Relaxed structures from a DFT study of N on O's site in WO3 (P21/c)

They can include metastable forms and reference structures, such as a clean host or a free molecule. Learned potentials proposed many of the starting structures, and made any amorphous part.

A periodic cell (1 N, 47 O and 16 W atoms, charge +4, net moment 1 μB), relaxed in DD-RSH-CAM with forces of up to 0.21 eV/Å left:
64
Lattice="0 -10.3897 0 10.5708 0 0.0118 5.0934 -5.1948 7.7434" pbc="T T T"
O 9.333 -6.653 0.079
O 6.874 -3.581 0.115
O 3.97 -1.4 0.059
O 10.48 -10.303 1.423
W 1.271 -9.2 1.55
W 6.419 -9.011 1.674
O 5.228 -5.086 1.685
W 1.166 -3.842 1.664
O 7.849 -10.388 1.847
O 5.149 -10.253 1.818
O 10.521 -5.164 1.832
W 9.052 -1.304 1.79
O 2.618 -5.167 1.897
O 10.609 -2.453 1.943
O 2.516 -10.36 2.027
O 5.356 -7.577 1.977
O 7.894 -5.214 1.964
W 6.575 -4.041 2.018
O 2.689 -7.82 2.14
O 8.011 -7.844 2.054
O 2.675 -2.615 2.066
O 5.39 -2.487 2.075
W 3.957 -11.783 2.246
O 10.737 -7.825 2.241
W 9.308 -6.647 2.25
W 3.79 -6.474 2.188
O 7.986 -2.598 2.312
O 9.523 -11.235 3.79
O 6.443 -9.145 3.835
O 9.252 -6.418 3.95
O 3.989 -6.248 3.944
O 6.368 -4.158 3.888
O 11.735 -3.966 3.851
O 3.956 -11.581 3.951
N 10.563 -10.485 4.075
O 10.582 -10.469 5.433
O 7.668 -12.847 5.474
W 6.436 -8.928 5.54
O 12.924 -7.729 5.481
W 11.716 -3.731 5.549
O 10.265 -13.031 5.688
O 12.981 -12.89 5.714
O 4.953 -7.902 5.724
O 7.669 -7.647 5.697
W 6.572 -3.937 5.652
O 5.044 -13.161 5.782
O 7.889 -10.267 5.837
O 10.321 -8.028 5.844
O 5.258 -10.492 5.948
O 13.094 -10.332 5.94
W 14.403 -6.34 5.901
O 7.871 -5.109 5.852
O 13.122 -5.131 5.881
W 8.957 -11.668 6.016
O 10.522 -5.3 5.952
W 14.555 -11.722 6.106
W 11.936 -8.992 6.134
W 9.261 -6.541 6.098
O 5.241 -5.298 6.125
O 6.667 -14.005 7.63
O 11.663 -14.11 7.705
O 9.014 -11.765 7.718
O 6.424 -8.95 7.698
O 14.11 -6.763 7.716

A periodic cell (1 N, 47 O and 16 W atoms, charge +1), relaxed in DD-RSH-CAM with forces of up to 0.34 eV/Å left:
64
Lattice="0 -10.3897 0 10.5708 0 0.0118 5.0934 -5.1948 7.7434" pbc="T T T"
O 9.239 -6.694 0.036
O 3.846 -6.717 0.08
O 3.925 -1.456 0.054
O 9.192 -1.45 0.055
O 5.064 -5.001 1.64
W 6.568 -3.98 1.596
O 5.261 -10.289 1.745
W 6.585 -9.117 1.687
W 1.489 -9.011 1.663
O 10.346 -4.968 1.738
W 1.231 -3.922 1.668
O 2.611 -10.4 1.806
O 8.04 -10.373 1.847
O 7.753 -5.291 1.765
O 2.471 -5.243 1.847
O 5.392 -7.622 2.018
O 10.722 -7.602 2.007
O 5.445 -2.451 2.005
O 10.717 -2.27 1.987
O 8.01 -7.845 2.137
O 8.011 -2.76 2.118
O 2.726 -2.672 2.115
W 3.968 -11.798 2.173
O 2.734 -7.824 2.153
W 9.258 -6.56 2.179
W 3.999 -6.439 2.162
W 9.122 -11.822 2.257
O 10.764 -9.99 2.76
N 11.386 -9.507 3.829
O 6.464 -9.275 3.82
O 6.422 -4.128 3.763
O 11.657 -4.021 3.814
O 3.983 -11.512 3.869
O 9.253 -6.28 3.875
O 3.991 -6.234 3.86
O 9.123 -11.646 3.966
W 11.714 -9.084 5.521
W 6.446 -9.007 5.53
O 12.955 -7.778 5.47
W 6.452 -3.888 5.473
W 11.733 -3.81 5.529
O 12.99 -12.95 5.608
O 7.653 -7.721 5.627
O 5.005 -13.165 5.664
O 7.658 -12.974 5.656
O 4.954 -7.957 5.677
O 10.228 -7.919 5.741
O 10.29 -13.125 5.767
O 7.807 -10.356 5.923
O 13.127 -10.399 5.878
O 7.783 -5.191 5.875
O 13.058 -5.205 5.868
O 5.246 -10.521 5.988
O 5.177 -5.34 5.969
O 10.49 -5.284 6.009
W 9.064 -11.641 6.114
W 14.43 -11.64 6.068
O 10.459 -10.535 6.086
W 14.361 -6.452 6.074
W 9.149 -6.45 6.08
O 11.766 -8.89 7.638
O 6.348 -14.198 7.718
O 11.798 -14.105 7.731
O 6.432 -8.883 7.71

A periodic cell (48 O and 16 W atoms), relaxed in HSE06 with forces of up to 0.16 eV/Å left:
64
Lattice="0 -10.3897 0 10.5708 0 0.0118 5.0934 -5.1948 7.7434" pbc="T T T"
O 3.998 -6.797 0.058
O 9.266 -6.741 0.069
O 9.283 -1.601 0.057
O 3.984 -1.547 0.058
O 2.474 -10.484 1.729
O 7.775 -10.498 1.738
O 5.079 -10.205 1.738
O 10.357 -10.21 1.731
W 6.551 -9.166 1.673
W 1.246 -9.147 1.685
O 2.486 -5.311 1.733
O 7.756 -5.281 1.727
O 5.073 -5.01 1.718
O 10.364 -5.012 1.744
W 1.267 -3.972 1.668
W 6.53 -3.947 1.67
W 3.92 -11.75 2.22
W 9.223 -11.768 2.226
O 2.74 -7.91 2.19
O 8.024 -7.905 2.162
O 5.438 -7.602 2.155
O 10.702 -7.589 2.205
W 3.94 -6.571 2.224
W 9.204 -6.551 2.23
O 2.741 -2.718 2.153
O 8.021 -2.716 2.177
O 5.423 -2.393 2.177
O 10.721 -2.412 2.16
O 6.536 -9.375 3.84
O 11.822 -4.18 3.847
O 3.863 -11.382 3.923
O 9.195 -11.413 3.931
O 11.77 -9.361 3.856
O 3.923 -6.201 3.926
O 9.128 -6.169 3.929
O 6.482 -4.169 3.854
W 6.431 -3.775 5.548
O 10.268 -13.184 5.64
O 4.937 -13.143 5.602
O 7.641 -12.832 5.596
O 12.927 -12.83 5.614
W 6.601 -9.11 5.559
W 11.715 -8.962 5.554
O 4.981 -7.988 5.628
O 10.221 -7.943 5.595
O 7.645 -7.638 5.608
O 12.923 -7.631 5.596
W 11.887 -3.914 5.566
O 5.292 -10.536 6.02
O 7.919 -10.289 5.999
O 10.578 -5.344 6.021
O 13.211 -5.089 6.003
W 9.245 -11.739 6.086
W 14.385 -11.568 6.107
O 10.585 -10.537 6.058
O 13.168 -10.237 6.056
W 14.533 -6.539 6.086
W 9.098 -6.37 6.098
O 5.307 -5.343 6.065
O 7.881 -5.043 6.065
O 11.706 -14.019 7.709
O 6.388 -13.949 7.733
O 6.42 -8.824 7.705
O 11.667 -8.765 7.712

A periodic cell (48 O and 16 W atoms), relaxed in DD-RSH-CAM with forces of up to 0.21 eV/Å left:
64
Lattice="0 -10.3897 0 10.5708 0 0.0118 5.0934 -5.1948 7.7434" pbc="T T T"
O 3.995 -6.706 0.036
O 9.255 -6.647 0.048
O 3.979 -1.458 0.037
O 9.279 -1.518 0.04
W 6.545 -9.168 1.668
W 1.242 -9.147 1.679
W 1.257 -3.975 1.664
W 6.522 -3.951 1.664
O 2.515 -10.428 1.779
O 7.816 -10.441 1.793
O 5.121 -10.243 1.784
O 10.405 -10.249 1.769
O 2.521 -5.257 1.785
O 7.791 -5.225 1.777
O 5.11 -5.046 1.761
O 10.401 -5.046 1.787
O 2.692 -7.857 2.121
O 7.97 -7.851 2.088
O 5.384 -7.639 2.088
O 10.649 -7.623 2.127
O 2.692 -2.667 2.081
O 7.973 -2.659 2.099
O 5.37 -2.427 2.096
O 10.671 -2.445 2.098
W 3.903 -11.752 2.201
W 9.212 -11.769 2.21
W 3.926 -6.571 2.207
W 9.187 -6.552 2.211
O 6.525 -9.287 3.839
O 11.755 -9.271 3.843
O 11.813 -4.091 3.842
O 3.859 -11.465 3.901
O 9.192 -11.493 3.912
O 3.922 -6.278 3.908
O 9.126 -6.247 3.912
O 6.469 -4.077 3.853
W 11.704 -8.951 5.543
W 6.422 -3.757 5.545
O 4.966 -13.1 5.642
O 7.662 -12.861 5.648
W 6.602 -9.101 5.552
O 10.251 -7.906 5.635
O 12.946 -7.673 5.648
W 11.887 -3.907 5.557
O 10.293 -13.148 5.69
O 12.956 -12.872 5.667
O 5.004 -7.95 5.677
O 7.666 -7.67 5.662
O 7.876 -10.32 5.927
O 13.163 -5.131 5.932
O 5.245 -10.493 5.958
O 10.537 -10.501 5.984
O 13.124 -10.279 5.971
O 5.258 -5.303 5.997
O 10.531 -5.304 5.957
O 7.839 -5.075 5.988
W 9.242 -11.728 6.07
W 14.381 -11.548 6.09
W 14.528 -6.53 6.074
W 9.091 -6.353 6.077
O 11.694 -14.102 7.705
O 6.378 -14.027 7.726
O 6.408 -8.901 7.702
O 11.663 -8.856 7.706

A periodic cell (1 N, 47 O and 16 W atoms, charge +7, net moment 2 μB), relaxed in HSE06 with forces of up to 0.29 eV/Å left:
64
Lattice="0 -10.3897 0 10.5708 0 0.0118 5.0934 -5.1948 7.7434" pbc="T T T"
O 9.326 -1.529 0.059
O 3.922 -1.385 0.083
O 6.461 -3.264 0.24
W 1.215 -8.609 1.441
O 7.984 -10.421 1.641
O 5.204 -10.276 1.647
W 6.665 -9.174 1.559
O 7.707 -5.264 1.552
W 1.339 -4.002 1.587
O 11.327 -10.244 1.716
O 2.463 -5.45 1.745
O 10.396 -5.062 1.725
O 5.015 -5.043 1.671
O 8.011 -7.813 2.015
O 5.423 -7.644 1.971
O 2.786 -2.658 1.987
O 10.693 -2.479 2.019
W 4.105 -11.812 2.135
W 6.462 -4.101 2.059
W 9.169 -1.511 2.119
O 2.829 -8.223 2.154
W 3.965 -6.64 2.174
W 9.111 -6.4 2.216
O 10.61 -7.602 2.323
O 7.997 -2.774 2.329
O 5.46 -2.453 2.506
O 3.688 -11.192 3.723
O 6.595 -9.28 3.716
O 11.915 -11.735 3.788
O 9.376 -11.285 3.767
O 6.49 -4.41 3.848
O 11.906 -4.062 3.807
N 11.488 -10.768 3.931
O 3.969 -6.342 3.864
O 8.966 -6.059 3.888
O 4.965 -12.925 5.277
O 7.68 -12.817 5.322
W 6.648 -9.113 5.43
W 6.333 -13.987 5.548
W 11.799 -4.104 5.541
O 10.381 -13.034 5.569
O 5.09 -7.879 5.633
O 10.37 -7.778 5.6
O 12.995 -7.765 5.573
O 7.705 -7.59 5.59
O 13.016 -12.884 5.66
O 7.937 -10.283 5.825
W 14.357 -11.383 5.948
O 5.254 -10.392 5.853
O 13.062 -10.084 5.903
O 10.446 -5.259 5.851
O 13.109 -5.3 5.864
W 9.187 -11.789 6.005
W 4.061 -6.489 6.069
W 8.88 -6.271 6.101
O 5.23 -5.136 6.068
O 7.787 -4.912 6.148
O 10.521 -10.403 6.201
W 11.533 -8.883 6.286
O 6.285 -13.497 7.446
O 11.8 -14.052 7.578
O 14.361 -11.819 7.619
O 6.501 -8.94 7.635
O 8.949 -12.077 7.682

A periodic cell (48 O and 16 W atoms), relaxed in HSE06 with forces of up to 0.27 eV/Å left:
64
Lattice="0 -10.3897 0 10.5708 0 0.0118 5.0934 -5.1948 7.7434" pbc="T T T"
O 9.306 -6.78 0.075
O 4.008 -1.584 0.07
W 1.258 -9.193 1.688
W 6.51 -9.173 1.693
W 3.921 -6.624 1.739
W 1.227 -3.977 1.692
W 6.543 -4.002 1.698
W 9.207 -1.429 1.734
O 2.444 -10.558 1.761
O 7.71 -10.529 1.756
O 5.032 -10.204 1.763
O 10.315 -10.184 1.765
O 7.728 -5.365 1.773
O 2.423 -5.338 1.762
O 5.028 -4.984 1.782
O 10.317 -5.004 1.77
O 2.763 -7.962 2.094
O 5.441 -7.572 2.106
O 8.05 -2.765 2.081
O 10.722 -2.375 2.11
W 3.932 -11.805 2.226
O 8.048 -7.963 2.156
O 10.744 -7.6 2.165
W 9.22 -6.608 2.234
O 2.763 -2.771 2.155
O 5.459 -2.404 2.159
O 3.889 -11.463 3.935
O 9.109 -11.424 3.853
O 11.825 -9.373 3.86
O 6.463 -9.297 3.853
O 9.18 -6.275 3.945
O 3.823 -6.235 3.863
O 6.559 -4.164 3.855
O 11.751 -4.106 3.86
O 10.176 -13.181 5.633
O 7.593 -12.799 5.644
W 9.096 -11.51 5.595
W 11.906 -9.132 5.587
W 6.411 -8.96 5.567
O 4.899 -7.983 5.638
O 7.595 -7.6 5.649
O 12.876 -7.623 5.635
W 3.815 -6.31 5.612
W 6.629 -3.929 5.582
W 11.694 -3.769 5.574
O 4.954 -13.226 5.657
O 12.881 -12.806 5.66
O 10.233 -8.041 5.676
O 5.327 -10.58 6.019
O 10.597 -10.597 5.955
O 13.247 -10.265 6.008
O 7.916 -10.199 5.973
O 5.318 -5.381 5.954
O 10.611 -5.39 6.027
O 7.966 -5.06 6
O 13.192 -5.013 5.995
W 14.545 -11.767 6.093
W 9.257 -6.579 6.087
O 6.402 -14.078 7.715
O 11.657 -14.032 7.724
O 9.04 -11.919 7.739
O 11.68 -8.899 7.718
O 6.384 -8.841 7.722
O 14.326 -6.731 7.728

A periodic cell (1 N, 47 O and 16 W atoms, charge +7, net moment 2 μB), relaxed in DD-RSH-CAM with forces of up to 0.33 eV/Å left:
64
Lattice="0 -10.3897 0 10.5708 0 0.0118 5.0934 -5.1948 7.7434" pbc="T T T"
O 9.296 -1.449 0.055
O 3.975 -1.318 0.059
O 6.465 -3.333 0.227
W 1.222 -8.624 1.433
W 6.659 -9.18 1.578
O 7.777 -5.202 1.598
W 1.322 -4.006 1.584
O 8.038 -10.364 1.727
O 5.272 -10.334 1.705
O 11.405 -10.251 1.735
O 2.51 -5.402 1.725
O 5.083 -5.094 1.678
O 10.432 -5.089 1.811
O 2.731 -2.636 1.912
O 7.976 -7.757 1.968
O 5.372 -7.679 1.966
O 10.639 -2.486 1.984
W 6.473 -4.1 2.072
W 9.146 -1.499 2.143
W 4.09 -1.447 2.091
O 2.788 -8.162 2.162
W 3.964 -6.627 2.181
W 9.111 -6.412 2.221
O 10.567 -7.654 2.252
O 7.936 -2.714 2.305
O 5.396 -2.53 2.475
O 3.67 -11.204 3.637
O 11.961 -11.756 3.788
O 9.38 -11.362 3.802
O 6.563 -9.147 3.756
O 11.889 -4.058 3.791
N 11.496 -10.823 3.894
O 3.966 -6.326 3.855
O 8.976 -6.167 3.904
O 6.506 -4.382 3.854
O 5.025 -12.928 5.314
O 7.711 -12.803 5.351
W 6.479 -8.937 5.445
W 11.926 -3.932 5.495
W 6.369 -13.996 5.552
O 10.444 -13.016 5.603
O 13.074 -12.922 5.63
O 5.03 -7.818 5.621
O 13.009 -7.807 5.598
O 10.459 -7.742 5.618
O 5.2 -10.398 5.749
O 7.796 -7.744 5.703
O 13.07 -5.322 5.84
O 7.809 -10.361 5.865
O 12.988 -10.18 5.927
O 10.436 -5.158 5.867
W 9.219 -11.831 6.013
W 14.33 -11.446 5.982
W 14.56 -6.379 6.102
W 9.018 -6.215 6.073
O 5.198 -5.102 6.063
O 7.765 -4.998 6.053
O 10.378 -10.341 6.151
W 11.537 -8.924 6.287
O 6.36 -13.568 7.436
O 11.781 -14.14 7.623
O 14.453 -11.758 7.644
O 6.391 -8.991 7.634
O 8.978 -12.092 7.675

A periodic cell (1 N, 47 O and 16 W atoms, charge +5), relaxed in r2SCAN with forces of up to 0.92 eV/Å left:
64
Lattice="0 -10.3897 0 10.5708 0 0.0118 5.0934 -5.1948 7.7434" pbc="T T T"
O 3.863 -6.849 0.045
O 9.302 -6.779 0.1
O 6.792 -3.417 0.102
O 3.946 -1.539 0.086
O 10.358 -10.215 1.34
W 1.214 -9.171 1.548
O 5.125 -4.998 1.568
W 9.088 -1.409 1.618
O 7.783 -10.502 1.738
O 5.069 -10.185 1.719
W 6.479 -9.053 1.693
O 10.427 -5.051 1.73
W 1.207 -3.838 1.677
O 2.515 -5.299 1.8
O 7.798 -5.309 1.842
O 2.4 -10.463 1.971
W 6.536 -4.031 2.021
O 5.448 -7.53 2.13
W 3.82 -6.549 2.077
O 10.714 -2.325 2.05
O 8.082 -7.931 2.22
O 2.768 -2.719 2.23
O 5.473 -2.404 2.219
W 3.953 -11.745 2.284
O 2.774 -7.942 2.274
O 10.801 -7.739 2.332
W 9.289 -6.6 2.275
O 8.085 -2.723 2.293
O 9.467 -11.17 3.81
O 6.515 -9.363 3.844
O 4.003 -6.079 3.913
O 6.388 -4.319 3.892
O 11.744 -4.122 3.867
O 3.976 -11.393 3.995
O 9.273 -6.216 3.973
N 10.476 -10.474 4.086
O 7.508 -12.755 5.412
O 10.655 -10.487 5.382
O 12.877 -7.603 5.369
W 6.491 -8.949 5.541
O 10.221 -13.042 5.589
O 12.934 -12.8 5.598
O 4.93 -7.989 5.581
O 7.63 -7.556 5.572
W 11.74 -3.743 5.566
O 4.955 -13.25 5.697
O 10.27 -8.056 5.72
W 3.833 -6.364 5.715
W 6.437 -4.01 5.681
O 8.07 -10.183 5.978
O 13.147 -10.238 6.031
O 7.98 -4.982 5.981
O 13.258 -5.022 6.009
W 8.852 -11.798 6.054
W 14.529 -11.669 6.128
O 5.37 -10.569 6.095
W 11.907 -8.88 6.118
W 9.227 -6.465 6.118
O 10.639 -5.343 6.104
O 5.375 -5.452 6.21
O 6.626 -13.863 7.638
O 14.134 -6.969 7.623
O 11.696 -13.939 7.718
O 6.477 -8.793 7.7
